HSE06@PBE run on orthorhombic ordered Cd0.8Hg0.2Se (Imm2, orthorhombic), keeping the Cd4HgS5 lattice finished: theoretical band gap = 1.33 eV
HSE06 run on Ge2SbScSe5, 2D form finished: theoretical band gap = 0.96 eV
HSE03 run on Mg2Cd4Se3Te3 (P3m1) finished: theoretical band gap = 1.17 eV
HSE06@PBE run on tetragonal WHfO5 (I4mm, tetragonal), under an applied pressure of 9 GPa finished: theoretical band gap = 3.46 eV
GW (G0W0 from PBE) run on trigonal Zn2Hg2S3Se (P3m1, trigonal) finished: theoretical band gap = 0.71 eV
HSEsol run on litharge (PbO) finished: theoretical band gap = 1.93 eV; vs measured: band gap = 1.9 eV (tetragonal alpha-PbO, optical measurement)
r2SCAN+D3(BJ) run on beta-Mg2Si finished: theoretical band gap = 0.42 eV; vs measured: band gap = 0.77 eV (cubic)
GGA-PBEsol run on Sr2ZrTiO6 (P4/mcc) finished: theoretical band gap = 2.61 eV